Al3B2 (Pn-3m) | r²SCAN | formation energy 0.28 eV per atom
O<sub>5</sub>Sc<sub>3</sub> (C2/c) | r²SCAN | theoretical least direct gap 4.22 eV
CrO<sub>3</sub>V (Ibca) | r2SCAN+U | density 4.91 g/cm³ | energy above competing phases 24 meV/atom
LaHfFe2 (P3m1) | r²SCAN | volume 21.2 Å³ per atom
BeCoW (Cmcm) | r²SCAN | formation energy -0.13 eV per atom
B<sub>6</sub>Mg<sub>4</sub>O<sub>13</sub> (I-43m) | r²SCAN | density 2.94 g/cm³ | energy above competing phases 27 meV/atom | cohesive energy 6.26 eV/atom
FrFe2Cl7 (C2/m) | r2SCAN+U | magnetic moment 0.00 μB per atom
rock-salt SnS (Fm-3m) | r2SCAN+rVV10 | volume 24.1 Å³ per atom; vs experimental value: volume 24.39 Å³/atom (diffraction)